First-principles data

compound	space group	system	method	remark	result	measured
cubic IrRhP	#216	-	DFT (r2SCAN)	-	theoretical density 12.84 g/cc; signed distance to the hull of all other phases (positive above) -5 meV atom⁻¹; atomization energy per atom 5.96 eV atom⁻¹; Fermi-level density of states 0.27 per eV per atom	-
orthorhombic Al2BeSiO6	#62	-	hybrid DFT (HSE06)	-	calculated bandgap 7.98 eV	-
La2S3	Pnma	-	r2SCAN+rVV10	-	net magnetic moment μ 0.00 μ_B/atom	-
cubic Ti2LaRbO6	#221	(310)-oriented surface	r2SCAN+rVV10	-	E_surf 1.35 J m⁻²	-
orthorhombic KMnO5P	#33	element: O	r2SCAN+U	-	surface oxygen vacancy formation energy 0.88 eV	-
monoclinic Al3Ga5SiO14	#8	-	DFT (r2SCAN)	-	modulus of elasticity in shear 99 GPa; elastic modulus (E) 253 GPa	-
cubic GaLa3N	#221	-	r2SCAN+rVV10	-	Wulff-shape surface energy Σγ_hkl A_hkl/ΣA_hkl 1.05 J m⁻²; percentage of total facet area from the dominant form in the equilibrium morphology 41 %; equilibrium crystal shape (ECS) flatness 1; crystal elongation from the Wulff construction 1; sphericity (Wulff construction) 0.96; formation energy ΔE_f for a 5 nm crystallite -0.768 eV atom⁻¹	-
monoclinic Sc2Mg3GeS4	#12	(201)-oriented surface	DFT (r2SCAN)	-	E_surf 0.51 J m⁻²	-
YHfGe	P4/nmm	(001) surface	DFT (r2SCAN)	-	E_surf 0.82 J m⁻²	-
cubic Pd12Cu4S7	#217	(111)-oriented surface	DFT (r2SCAN)	-	adsorption energy of intact H2 (r²SCAN) -0.55 eV	-
Al4SeS3	P63/mmc	-	r2SCAN+rVV10	-	volume 22.7 Å³/atom	-
ScPt5Ge	I4/mmm	-	DFT (r2SCAN)	-	volume 16.1 Å³/atom	-
monoclinic OsSbP	#14	-	hybrid DFT (HSE06)	-	calculated bandgap 0.96 eV	-
orthorhombic NiPrGe3	#65	(131)-oriented surface, spin-unpolarized	DFT (r2SCAN)	-	WF 3.86 eV	-
tetragonal MnTaSb	#139	-	DFT (r2SCAN)	-	B_0 98 GPa	-
trigonal V7S13	#147	-	DFT (r2SCAN)	the magnetic order is undecided	highest magnetic moment on any atom 1.80 Bohr magnetons; magnetization 0.29 T; unsigned degree of spin polarisation at E_F 100 %; FM stabilisation energy against the most favourable competing order 5 meV per magnetic atom	-
monoclinic MoTa12O33	#5	(110)-oriented surface	DFT (r2SCAN)	-	E_surf 1.06 J m⁻²	-
monoclinic CaBiZnO6As	#14	-	DFT (r2SCAN)	-	net magnetic moment μ 0.00 μ_B/atom	-
tetragonal Zn8Ni8B	#139	-	DFT (r2SCAN)	-	net magnetic moment μ 0.00 μ_B/atom	-
trigonal In3AsSe2	#156	-	r2SCAN+rVV10	-	formation energy per atom -0.53 eV atom⁻¹	-
hexagonal Hf5As4	#193	-	DFT (r2SCAN)	-	B_0 141 GPa	-
monoclinic Pt3NiW2	#11	neutral vacancy on the Ni sublattice (V_{Ni})	DFT (r2SCAN)	-	vacancy-induced Δμ_tot 0.00 Bohr magnetons	-
SiC	C2/c	-	hybrid DFT (HSE06)	-	volume 10.4 Å³/atom	SiC (R3m): volume 10.33 Å³/atom (diffraction)
tetragonal Zn10NiSi9P20	#82	-	DFT (r2SCAN)	-	modulus of elasticity in shear 48 GPa; elastic modulus (E) 124 GPa	-